When SnRaH6 (space group R-3) is calculated with GGA-PBEsol, the harmonic mean of the directional hole effective masses is 0.765 m0, the shear modulus (VRH average) is 17.12 GPa, the Hill-averaged Young's modulus is 43.47 GPa, the elastic stiffness constant C11 is 64.15 GPa and the elastic stiffness constant C12 is 13.16 GPa. When Pb3SnMg2Fe6 (space group Imm2) (at 9 GPa) is calculated with HSE, the magnetic moment is 1.3 μB/atom. We ran DD-RSH-CAM on Al2O3 (alumina) (space group Pbca) and found that its calculated direct band gap is 9.814 eV. In experiments on Al2O3 (hR10, R-3c), the band gap is 8.7 eV (ceramic, >99% purity). We ran HSE on Ir3Ag2Co2 (space group Cm) (+1.6% biaxial strain in the (001) plane, other dimensions held) (remark: doubtful: the cell isn't fully relaxed) and found that its calculated energy band gap is 0.0 eV. When corundum-type vanadium sesquioxide (space group R-3c) (+3% uniaxial strain along [11-20]) is calculated with HSE (remark: doubtful), the calculated energy band gap is 0.8 eV. When unstrained V2O3 (phase not stated) is measured, the band gap is 0.66 eV (low-temperature insulating phase). When a sheet of Mo2S3Te is calculated with r2SCAN+rVV10 (remark: doubtful), the IP is 6.2 eV. We ran HSE on Pd5Ag3 (space group Cm) and found that its density of states N(E) averaged over approximately EF ± 0.2 eV is 0.563 states/eV per atom. We ran r²SCAN on ordered Ta0.5Nb0.5As (space group P3m1) and found that its density of states N(E) averaged over approximately EF ± 0.2 eV is 1.236 states/eV per atom. When ordered CdSiP0.5As1.5 (space group P1) (P1 order with 58% unlike pairs) is calculated with PET-OMat-S (machine-learned potential), the shear modulus (VRH average) is 24.82 GPa, the Hill-averaged Young's modulus is 64.96 GPa, the highest Γ-point phonon frequency of the simulation cell is 449.3 cm-1, the ΔE relative to the C2 configuration is 88.38 meV/atom, the Hill-averaged Poisson ratio is 0.309 and the polycrystalline longitudinal elastic wave velocity vl is 4.436 km s⁻¹. We ran GGA-PBEsol on Fe2Pt5Ni3 (space group C2/m) (+2% uniaxial strain along [010], other dimensions held) and found that its density of states N(E) averaged over approximately EF ± 0.2 eV is 1.038 states/eV per atom, its spin polarization near EF is -39.33 %, its largest local magnetic moment (spin contribution) is 2.974 μB, its strain energy Es is 4.462 meV/atom and its longitudinal stress in uniaxial tension (+) or compression (−) is 5.616 GPa. We ran GAM on Ti2GaC (space group R3m) (+1% uniaxial strain along [1-100]) and found that its calculated energy band gap is 0.0 eV. When B2 RuTi (-0.75% uniaxial strain along [111]) is calculated with SCAN, the volume is 14 Å^3/atom. Measurements on unstrained RuTi (Pm-3m) find a volume of 14.42 Å³/atom (diffraction). We ran HSE on Ga8Ni3CoCa4 (space group Cm) and found that its E_f is -0.4 eV per atom. When GeS2 (germanium disulfide) (space group P42/nmc) (+1% uniaxial strain along [001]) is calculated with rVV10, the calculated energy band gap is 0.8 eV. Experiment gives unstrained GeS2 (amorphous, glass) an optical gap of 3.2 eV (approximate). We ran r²SCAN on TiSe (titanium monoselenide) (space group Pnma) and found that its density of states N(E) averaged over approximately EF ± 0.4 eV is 0.573 states/eV per atom. We ran HSEsol on Cs2LiVI6 (space group P-3m1) and found that its largest local magnetic moment (spin contribution) is 1.996 μB. When Pu (plutonium) (space group Fddd) (+3.6% biaxial strain in the (010) plane) is calculated with HISS (remark: doubtful: it relaxed to a cell whose proportions differ from the given one's by over 8%), the density of states N(E) averaged over approximately EF ± 0.2 eV is 0.316 states/eV per atom, the average Fermi velocity is 3.219 10⁵ m/s, the strain energy Es is 75.68 meV/atom and the ⟨σ∥⟩ (tension positive) is 18.85 GPa. We ran HSE on GaAl2WHf2 (space group C2/m) (+6.75% shear strain between [001] and [010]) and found that its calculated energy band gap is 0.0 eV. When SnTi4S7Se3 (space group P3m1) is calculated with r2SCAN+D3(BJ), the density of states N(E) averaged over approximately EF ± 0.4 eV is 0.237 states/eV per atom. When α-tungsten (-2.25% uniaxial strain along [111], other dimensions held) is calculated with GGA-PBEsol, the density of states N(E) averaged over approximately EF ± 0.2 eV is 0.457 states/eV per atom, the average Fermi velocity is 8.253 10⁵ m/s and the longitudinal stress in uniaxial tension (+) or compression (−) is -13.38 GPa. We ran CHGNet 0.3.0 (machine-learned potential) on V5Ge3 (space group P63/mcm) (+3% biaxial strain in the (0001) plane) and found that its strain energy Es is 13.13 meV/atom and its ⟨σ∥⟩ (tension positive) is 4.958 GPa. We ran rVV10 on C8H6CrO4 (space group P-1) and found that its E_f is -0.4 eV per atom. We ran HSE on Ruddlesden-Popper ZrBa2O4 and found that its volume is 17 Å^3/atom. Experiment gives it a volume of 17.16 Å³/atom (diffraction). We ran SCAN0 on NaBaHgBi (space group F-43m) and found that its calculated direct band gap is 1.764 eV.